With r²SCAN+rVV10, we obtain for RbHgInCl4 in P21/m a field gradient Vzz (Hg) of 4.86 ×10²¹ V/m² and a field gradient's asymmetry (Hg) of 0.38.

Calculations on Al on Si's site in Ag2SiO3 in P212121 (in equilibrium with the phases into which the crystal would decompose) with r²SCAN with HSE06 band edges (remark: further charges may be stable) yield a formation energy with Fermi level at valence band top (charge 0) of 1.03 eV.

With r²SCAN+SOC, we obtain for C6H4BrCu2N5 in Cc (remark: The undoped crystal's own electrons and holes change the coefficient by 10 μV/K or more up to 10¹⁸ per cm³ at 900 K, and the second set's often at heavier doping and lower temperature too. Those values hang on the gap, and on giving electrons and holes the same relaxation time. r2SCAN usually makes a gap too narrow) a undoped Seebeck coefficient (third, 600 K) of 318 μV/K.

With DFT (r2SCAN), we obtain for recoil-free γ-ray resonance absorption by iridium-193 in tetragonal Ta2Ir2Au in P4/mbm, tetragonal a quadrupole splitting (Ir) of -0.92 mm/s, a field gradient Vzz (Ir) of -5.99 ×10²¹ V/m² and a field gradient's asymmetry (Ir) of 0.07.

Calculations on tetragonal ScPd6Au in P4/mmm, tetragonal with DFT (r2SCAN) yield a field gradient Vzz (Au) of -0.21 ×10²¹ V/m² and a field gradient's asymmetry (Au) of 0.00.

With r²SCAN+rVV10, we obtain for tetragonal Ba2IrSnN in P4/mmm, tetragonal a daylight through a 10 nm film of 49 %.

With HSE06+SOC, we obtain for CB electrons in monoclinic Zn2Al2S5 in P21, monoclinic a Seebeck coefficient at 600 K (doping 1e+21 per cm³) of -91 μV/K.

Calculations on holes in 21H-SiC in P3m1 with HSE06+SOC yield a Seebeck coefficient at 900 K (doping 1e+18 per cm³) of 752 μV/K, a Seebeck coefficient at 900 K (doping 1e+19 per cm³) of 554 μV/K, a Seebeck coefficient at 900 K (doping 1e+20 per cm³) of 357 μV/K and a Seebeck coefficient at 900 K (doping 1e+21 per cm³) of 168 μV/K.

Calculations on pyrite ferrous disulfide with GW (G0W0 from r²SCAN) yield a calculated band gap of 1.0 eV.

With r²SCAN+SOC, we obtain for orthorhombic CrMnAlB2 in Amm2, orthorhombic a magnetic anisotropy constant of 0.044 MJ/m³ and a magnetic anisotropy energy of 0.0065 meV per magnetic atom.

Calculations on rhombohedral Rb4PtP2 in R-3m, rhombohedral with r²SCAN+rVV10 shifted to the HSE06 gap yield a refractive index at 589 nm of 3.96.

With DFT (r2SCAN), we obtain for NaPr2IrO6 in P21/c a rms displacement along one axis at 0 K (Na) of 0.055 Å, a rms displacement along one axis at 0 K (Pr) of 0.034 Å, a rms displacement along one axis at 0 K (Ir) of 0.026 Å and a rms displacement along one axis at 0 K (O) of 0.057 Å.

Calculations on rhombohedral Sr2BN2Br in R-3m, rhombohedral (absolute temperature 600 K) with DFT (r2SCAN) yield a lattice thermal conductivity of 2.8 W/(m K), an isotopically pure lattice thermal conductivity of 2.9 W/(m K), a lattice thermal conductivity in 100 nm grains of 2.4 W/(m K), a lattice thermal diffusivity of 1.6 mm²/s and a heat capacity weighted anharmonic linewidth percent of frequency of 3.1.

Calculations on tetragonal Ni2PtGa in P4/mmm, tetragonal with DFT (r2SCAN) yield a field gradient Vzz (Pt) of -19.0 ×10²¹ V/m² and a field gradient's asymmetry (Pt) of 0.00.

With r²SCAN with HSE06 band edges, we obtain for antisite tantalum on the cadmium sublattice in trigonal Ba3CdTa2O9 (barium cadmium tantalate) in P-3m1, trigonal (remark: further charges may be stable) a transition level below conduction band (+2/0) of 0.44 eV.

With r²SCAN+rVV10, we obtain for triclinic C14H13AuCl2N4O2 in P-1, triclinic a field gradient Vzz (Au) of -11.1 ×10²¹ V/m², a field gradient's asymmetry (Au) of 0.89, a quadrupole coupling size (Au) of 147 MHz and a highest NQR line (Au) of 82.6 MHz.

With r²SCAN+rVV10, we obtain for Ag2CdSiTe3S in Cm a rms displacement along one axis at 298 K (Ag) of 0.196 Å, a rms displacement along one axis at 298 K (Cd) of 0.159 Å, a rms displacement along one axis at 298 K (Si) of 0.112 Å, a rms displacement along one axis at 298 K (Te) of 0.139 Å and a rms displacement along one axis at 298 K (S) of 0.131 Å.

With r²SCAN+rVV10, we obtain for AgCuPSe4 in I-4 a lowest plasmon of 16.70 eV and a width of hyperbolic range of 0.00 eV.

Calculations on tetragonal HfMoO4 in I41/amd, tetragonal with r²SCAN+SOC yield a magnetic anisotropy constant of 0.27 MJ/m³, a magnetic anisotropy energy of 0.11 meV per magnetic atom, a magnetic anisotropy field of 1.8 T, a magnetic hardness parameter of 1.57 and a bound on the energy product of 28 kJ/m³.

Calculations on a random alloy of Ni0.625Mg0.375TiO3 in R-3 with r²SCAN+U yield a net spin moment of 0.00 μB/atom.

With r²SCAN+SOC, we obtain for holes in the valence band of tetragonal ZrSiTe (zirconium silicon telluride) in P4/nmm, tetragonal (remark: The undoped crystal's own electrons and holes change the coefficient by 10 μV/K or more up to 10²¹ per cm³ at 300 K, up to 10²¹ at 600 K and up to 10²¹ at 900 K, and the second set's often at heavier doping and lower temperature too. Those values, of which some even have their sign reversed, hang on the overlap, and on giving electrons and holes the same relaxation time. r2SCAN can close a real gap. HSE06 gives these bands no gap) a Seebeck coefficient at 300 K (doping 1e+18 per cm³) of -4 μV/K and a Seebeck coefficient at 300 K (doping 1e+19 per cm³) of -4 μV/K.

Calculations on orthorhombic Ba2(CO3)F2 in Pbcn, orthorhombic (absolute temperature 300 K) with DFT (r2SCAN) yield a lattice thermal conductivity (a) of 1.3 W/(m K).

Calculations on recoil-free γ-ray resonance absorption by iridium-193 in hexagonal Sc3NiIr2Sn3 in P-62m, hexagonal with DFT (r2SCAN) yield a quadrupole splitting (Ir) of 5.31 mm/s, a field gradient Vzz (Ir) of 34.5 ×10²¹ V/m² and a field gradient's asymmetry (Ir) of 0.00.

With r²SCAN+rVV10, we obtain for orthorhombic C9H6O in P212121, orthorhombic a mean Bader charge (H) of 0.09 e.

Calculations on triclinic Ta3Nb8Pt2 in P-1, triclinic with DFT (r2SCAN) yield a field gradient Vzz (Pt) of 3.55 ×10²¹ V/m² and a field gradient's asymmetry (Pt) of 0.80.

With r²SCAN+rVV10 shifted to the HSE06 gap, we obtain for monoclinic PaS3 in P21/m, monoclinic a direct absorption at 589 nm of 12 per μm and an efficiency of an ideal solar cell 0.5 μm thick by direct absorption of 23.4 %.

With DFT (r2SCAN), we obtain for TiAu2Zn6 in C2/m a quadrupole coupling size (Au) of 231 MHz and a highest NQR line (Au) of 116 MHz.

With DFT (r2SCAN), we obtain for Ti4Ir2Pd3 in C2/m a field gradient Vzz (Ir) of -9.92 ×10²¹ V/m², a field gradient's asymmetry (Ir) of 0.64, a quadrupole coupling size (Ir) of 196 MHz and a highest NQR line (Ir) of 104 MHz.

With DFT (r2SCAN), we obtain for monoclinic LaCeCu2O2Te2 in Pm, monoclinic a magnetic moment of 0.1 μB/atom.

Calculations on recoil-free γ-ray resonance absorption by gold-197 in triclinic K2AuSbCl6 in P1, triclinic with r²SCAN+rVV10 yield a quadrupole splitting (Au) of -3.98 mm/s, a field gradient Vzz (Au) of -37.3 ×10²¹ V/m² and a field gradient's asymmetry (Au) of 0.21.

Calculations on TlPbNdBr6 in P-31c with hybrid DFT (HSE06) (remark: 4f levels left out) yield a calculated band gap with spin-orbit coupling of 3.59 eV and a calculated least direct gap with spin-orbit coupling of 3.59 eV.

In experiments on GeTe (R3m), the shear modulus is 20 GPa (resonant ultrasound spectroscopy at room temperature), the Young's modulus is 58.5 GPa (rhombohedral, ceramic, 300 K, derived from ultrasonic sound velocities) and the Poisson's ratio is 0.27 (resonant ultrasound spectroscopy at room temperature). Calculations on rhombohedral germanium(II) telluride with r²SCAN0 yield an isotropic shear modulus of 23.7 GPa, an isotropic Young's modulus of 56.9 GPa, an isotropic Poisson's ratio of 0.200, an elastic constant C11 of 93.6 GPa, an elastic constant C12 of 21.8 GPa and an elastic constant C13 of 19.4 GPa.